Simulation summary

the tetragonal CaMoO4 (001) surface (space group I4_1/a) (d_slab = 11.1 Å) was studied in DFT (PBE), where its theoretical lowest direct band-gap energy E_dir equals 3.241 eV. In experiments on bulk CaMoO4 (I41/a), the band gap is 4.76 eV (single crystal, optical absorption edge).
Within PET-MAD-S 1.6+D3(BJ) (machine-learned potential), monoclinic GeN4Sn2 (space group P2_1/m) is found to have a longitudinal sound speed in the polycrystalline material of 5.813 km s⁻¹, a v_t (polycrystal) of 2.660 km s⁻¹ and a Debye temperature derived from elastic moduli of 360.9 K.
monoclinic Mg3O5Zn2 (space group C2/m) was studied in rigid-ion Morse (force field), where its polycrystalline shear modulus in the Voigt-Reuss-Hill approximation equals 105.4 GPa, its VRH Young's modulus equals 263.8 GPa, its isotropic Poisson ratio (VRH) equals 0.251, its longitudinal sound speed in the polycrystalline material equals 7.926 km s⁻¹, its v_t (polycrystal) equals 4.571 km s⁻¹ and its Debye temperature derived from elastic moduli equals 717.6 K.
B2 CoAl (space group Pm-3m) was studied in DFT-LDA, where its DOS within ~0.2 eV of E_F equals 0.394 states/eV per atom and its Fermi-surface average of v_F equals 3.387 10⁵ m/s.
Within HSE06@PBE, monoclinic GeMgO3 (space group C2/m) is found to have a theoretical VBM–CBM gap of 4.71 eV. Experimentally, GeMgO3 (Pbca) has an optical gap of 5.68 eV (polycrystal, 295 K, diffuse reflectance).
Within DFT-LDA, a 2D sheet of rhombohedral S2W (1-layer) is found to have a conduction band minimum below the vacuum level of 4.04 eV.
Copper-site magnesium (MgCu) in rhombohedral CuGaTe2 (space group R3m) (1 out of 7) was studied in PET-OMat-S (machine-learned potential), where its substitution energy equals -0.96 eV.
Within vdW-DF-cx, a 2D sheet of monoclinic Mo4ReS10 (space group Cm) (1-layer) is found to have a WF of 4.31 eV.
the rock salt SbY (001) surface (d_slab = 12.4 Å) was studied in revPBE, where its DOS within ~0.2 eV of E_F equals 0.118 states/eV per atom.
Within DFT (PBEsol), CsRbW4O12 (space group F-43m) is found to have a DOS within ~0.4 eV of E_F of 0.503 states/eV per atom.
Within PET-MAD-S 1.6+D3(BJ) (machine-learned potential), the monoclinic CuNaO2 (010) surface (space group C2/m) (d_slab = 5.5 Å) is found to have a specific surface energy of 2.39 J/m².
Within DFT-LDA, orthorhombic AgCo6In4Pd (space group Pmm2) is found to have a DOS within ~0.4 eV of E_F of 1.219 states/eV per atom, a spin polarization near E_F of -51.97 % and a largest single-site spin moment (m_max) of 1.381 μ_B.
Neutral magnesium on the germanium site (MgGe) in monoclinic GeMg2N4Si (space group Pc) (32-atom simulation cell, with respect to the elemental phases) was studied in DFT (PBE), where its energy of formation equals 2.94 eV.
Within WC, the tetragonal Hg2MgTe3 (100) surface (space group I-4m2) (d_slab = 6.9 Å) (remark: doubtful: it includes the strain energy of another functional's geometry) is found to have a specific surface energy of 0.29 J/m².
the monoclinic Al2GeO7Si (010) surface (space group Cm) (d_slab = 3.9 Å) was studied in MACE-MPA-0 (machine-learned potential), where its specific surface energy equals 2.13 J/m².
the alpha-quartz GeO2 (0001) surface (d_slab = 11.3 Å) was studied in DFT (PBEsol) (remark: doubtful: it includes the strain energy of another functional's geometry), where its specific surface energy equals 1.02 J/m².
Within PBE+D3(BJ), a neutral tin-site vacancy (VSn) in monoclinic PtS2Se2Sn (space group P2/m) (simulation box of 24 atoms) is found to have an average displacement of first-nearest-neighbor atoms away from the defect site of -0.013 Å and a largest displacement of a host atom of 0.380 Å.
rhombohedral BiSbSnTe4 (space group R3m) was studied in DFT (r2SCAN), where its direction-averaged hole mass m_h (harmonic mean) equals 0.070 m_0.
Within DFT (PBE), tin-site zinc (ZnSn) (12-fold site) in cubic Co4La3Sn13 (space group Pm-3n) (1 out of 26) (remark: doubtful: it includes the strain energy of another functional's geometry) is found to have a substitution energy of 0.09 eV.
Within PET-OMat-S (machine-learned potential), tetragonal C2Hf3N (space group I4/mmm) is found to have a volume of 12.2 Å^3/atom.
Within DFT (r2SCAN), the (100) surface of PdNiGe2 (space group Pmn21) (5.4 Å film) is found to have a WF of 4.45 eV.
cubic NaRb (space group Pm-3m) was studied in optB88-vdW (remark: doubtful), where its enthalpy of mixing ΔH_mix with respect to pure Im-3m rubidium and Im-3m sodium equals -23.57 meV/atom.
Within r2SCAN+rVV10, a 2D sheet of monoclinic Bi3SbTe6 (space group Pm) (3L) (remark: doubtful) is found to have an IP of 5.19 eV.
A neutral aluminum-site vacancy (VAl) (site 1 of 4) in rhombohedral Al4As2InP3 (space group R3m) (simulation box of 40 atoms) was studied in DFT (PBEsol) (remark: doubtful: the moment doesn't fit the electron count, so bands are partly filled on this k-mesh), where its total spin moment m_s of the cell equals 1.221 μ_B and its largest single-site spin moment (m_max) equals 0.103 μ_B.
Within r2SCAN+rVV10, the (0001) surface of η-TiNi3 (space group P63/mmc) (10.4 Å film) (remark: doubtful: it includes the strain energy of another functional's geometry) is found to have a specific surface energy of 2.66 J/m².
Within SevenNet-l3i5 (machine-learned potential), trigonal CCr2Mo2N3 (space group P3m1) is found to have a formation energy per atom of -0.37 eV per atom.
rhombohedral AlGaN2 (space group R3m) was studied in PBE0@PBE, where its theoretical VBM–CBM gap equals 4.67 eV.
monoclinic CN2Zr3 (space group P2_1/m) was studied in PET-OMat-S (machine-learned potential), where its formation energy per atom equals -1.56 eV per atom.
Within DFT (PBEsol), a 2D sheet of trigonal MoSeTe (space group P-3m1) (3L) is found to have a theoretical VBM–CBM gap of 0.51 eV.
Within PBEsol+D3, a sheet of HgSnSe3 (space group P3m1) (1 layer) (remark: doubtful) is found to have a WF of 5.92 eV.
Within WC, a neutral lithium-site vacancy (VLi) in monoclinic CrLiO2 (space group C2/m) (simulation box of 32 atoms) (remark: doubtful) is found to have a total spin moment m_s of the cell of 0.112 μ_B and a largest single-site spin moment (m_max) of 2.599 μ_B.
Within DFT (r2SCAN), the monoclinic Al4AsPSb2 (010) surface (space group Cm) (d_slab = 8.3 Å) is found to have a specific surface energy of 0.65 J/m².